{"compound": "TaNb4W5", "space_group": "P4/mmm", "method": "hybrid DFT (HSE06)", "volume [Å³/atom]": 16.7}
{"compound": "K5AuP2", "space_group": "R-3m", "method": "DFT (r2SCAN)", "volume [Å³/atom]": 30.0, "measured": "K5AuP2 (P63/mmc): volume = 32.18 Å³/atom (diffraction)"}
{"compound": "ZrRuCo4", "space_group": "F-43m", "system": "+1% biaxial strain in the (001) plane", "method": "DFT (PBEsol)", "volume [Å³/atom]": 12.6}
{"compound": "Ba2BiTaO6", "space_group": "R-3", "system": "at 4 GPa", "method": "PET-OMAD-S (machine-learned potential)", "volume [Å³/atom]": 15.1}
{"compound": "Mg2SnS4", "space_group": "I-42m", "system": "+1.2% biaxial strain in the (100) plane", "method": "SevenNet-0 (machine-learned potential)", "volume [Å³/atom]": 26.0}
{"compound": "PbB2SnO6", "space_group": "R-3", "method": "MACE-MPA-0 (machine-learned potential)", "volume [Å³/atom]": 12.5}
{"compound": "CuTi2Hf", "space_group": "No. 123", "method": "WC", "volume [Å³/atom]": 16.5}
{"compound": "Sn2Ni4LuLa3", "space_group": "No. 38", "method": "PET-OMat-S (machine-learned potential)", "volume [Å³/atom]": 21.6}
{"compound": "C40 CrSi2", "space_group": "P6222", "system": "-0.5% uniaxial strain along [0001]", "method": "DFT (r2SCAN)", "volume [Å³/atom]": 11.6, "measured": "unstrained CrSi2 (P6422): volume = 12.02 Å³/atom (diffraction)"}
{"compound": "W3MoS8", "space_group": "No. 44", "system": "uniaxial strain ε = -1% along [100]", "method": "rev-vdW-DF2", "volume [Å³/atom]": 17.8}
{"compound": "La3Cu4In4", "space_group": "I-43m", "method": "DFT (r2SCAN)", "volume [Å³/atom]": 23.0}
{"compound": "SrBa2PbTe4", "space_group": "P2/m", "method": "DFT (r2SCAN)", "volume [Å³/atom]": 40.1}
{"compound": "PdCu3Au", "space_group": "Cm", "system": "at 4 GPa", "method": "DFT (PBEsol)", "volume [Å³/atom]": 12.9}
{"compound": "TaSn2S4Se2", "space_group": "C2/m", "method": "rVV10", "volume [Å³/atom]": 24.2}
{"compound": "TaNbTi4Mo2", "space_group": "P-4m2", "method": "DFT (r2SCAN)", "volume [Å³/atom]": 16.7}
{"compound": "C6H11NO5", "space_group": "P1", "method": "SevenNet-l3i5+D3(BJ) (machine-learned potential)", "volume [Å³/atom]": 8.0, "measured": "volume = 8.15 Å³/atom (150 K, diffraction)"}
{"compound": "AgTl5O2Te", "space_group": "No. 123", "method": "DFT (PBEsol)", "volume [Å³/atom]": 28.4}
{"compound": "MgPbSn4Se6", "space_group": "No. 12", "method": "DFT (PBEsol)", "volume [Å³/atom]": 25.9}
{"compound": "HCl (hydrogen chloride)", "space_group": "No. 225", "system": "at 1.5 GPa", "method": "r2SCAN+rVV10", "volume [Å³/atom]": 11.1, "measured": "HCl (Cmc21) at ambient pressure: volume = 19.77 Å³/atom (diffraction)"}
{"compound": "L10 FeNi", "space_group": "No. 123", "system": "uniaxial strain ε = +2.25% along [110]", "method": "DFT (r2SCAN)", "volume [Å³/atom]": 11.2, "measured": "unstrained FeNi (P4/mmm): volume = 11.49 Å³/atom (diffraction)"}
{"compound": "Ni6Fe6CoMn3", "space_group": "No. 107", "system": "uniaxial strain ε = -1.5% along [001]", "method": "DFT (PBEsol)", "volume [Å³/atom]": 10.9}
{"compound": "Al4Ga4P5As3", "space_group": "No. 25", "system": "at 4 GPa", "method": "DFT (r2SCAN)", "volume [Å³/atom]": 20.3}
{"compound": "Ga2BaB2O7", "space_group": "No. 63", "method": "hybrid DFT (HSE06)", "volume [Å³/atom]": 12.5, "measured": "volume = 12.36 Å³/atom (diffraction)"}
{"compound": "CS2 (carbon disulphide)", "space_group": "No. 60", "system": "at 1 GPa", "method": "r2SCAN+D3(BJ)", "volume [Å³/atom]": 23.5}
{"compound": "Mo8Al", "space_group": "No. 139", "method": "PET-OMat-S (machine-learned potential)", "volume [Å³/atom]": 15.6}
{"compound": "RhCu7", "space_group": "Fm-3m", "system": "+2% biaxial strain in the (001) plane", "method": "DFT (LDA)", "volume [Å³/atom]": 11.4}
{"compound": "CsNaGeF6", "space_group": "P312", "method": "PET-MAD-S 1.6 (machine-learned potential)", "volume [Å³/atom]": 18.8}
{"compound": "alpha-lithium nitride", "system": "biaxial ε∥ = -1%, (0001) plane", "method": "AM05", "volume [Å³/atom]": 10.8, "measured": "unstrained Li3N (P6/mmm): volume = 11.36 Å³/atom (diffraction)"}
{"compound": "Al2Zn2Ti2Hf", "space_group": "No. 12", "system": "biaxial ε∥ = +0.75%, (001) plane", "method": "DFT (r2SCAN)", "volume [Å³/atom]": 16.4}
{"compound": "MgAg2C2O6", "space_group": "No. 148", "method": "DFT (r2SCAN)", "volume [Å³/atom]": 11.0}
{"compound": "VHfO4", "space_group": "No. 12", "method": "DFT (r2SCAN)", "volume [Å³/atom]": 12.9}
{"compound": "PbSrH6", "space_group": "No. 148", "method": "PET-MAD-S 1.6 (machine-learned potential)", "volume [Å³/atom]": 12.1}